Computed values

Q: What does vdW-DF2 give for FeNaKF4 (space group I4mm) (at 9 GPa)?
A: The highest spin magnetic moment among all atomic sites is 3.475 Bohr magnetons.

Task: estimate the PBE+U result for W2CoCuO8 (space group C2/c).
Answer: highest spin magnetic moment among all atomic sites 2.740 Bohr magnetons

Task: estimate the PBE+D3(BJ) result for CdI2-type MnO2.
Answer: highest spin magnetic moment among all atomic sites 2.850 Bohr magnetons and total energy with respect to the Pnma structure 40.78 meV atom⁻¹
In the lab, MnO2 (P42/mnm) shows an ordered moment of 2.34 μB (for Mn).

Task: estimate the DFT (PBEsol) result for grattarolaite (Fe3PO7) (space group R3m) (remark: not the ground state).
Answer: highest spin magnetic moment among all atomic sites 4.045 Bohr magnetons
Experimentally, Fe3PO7 (R3m) has an ordered moment of 4.14 μB (rhombohedral, for Fe, neutron powder diffraction).

Q: What does DFT (PBEsol) give for MnRbSb (space group P4/nmm) (+1.5% biaxial strain in the (001) plane)?
A: The highest spin magnetic moment among all atomic sites is 3.802 Bohr magnetons, the strain energy is 1.721 meV atom⁻¹ and the average in-plane stress (tensile positive) is 0.643 GPa.
In the lab, unstrained MnRbSb (P4/nmm) shows an ordered moment of 4.22 μB (for Mn, at 9.9 K, by neutron diffraction).

Q: What does MS2 give for a sheet of CrSBr (-1.2% uniaxial strain in its plane, at right angles to a shortest lattice vector)?
A: The highest spin magnetic moment among all atomic sites is 2.749 Bohr magnetons.

Task: estimate the r2SCAN meta-GGA result for Mn2TiV2O8 (space group P21/c).
Answer: highest spin magnetic moment among all atomic sites 4.400 Bohr magnetons

Q: What does rVV10+U give for cubic MnRb2F6?
A: The highest spin magnetic moment among all atomic sites is 2.895 Bohr magnetons.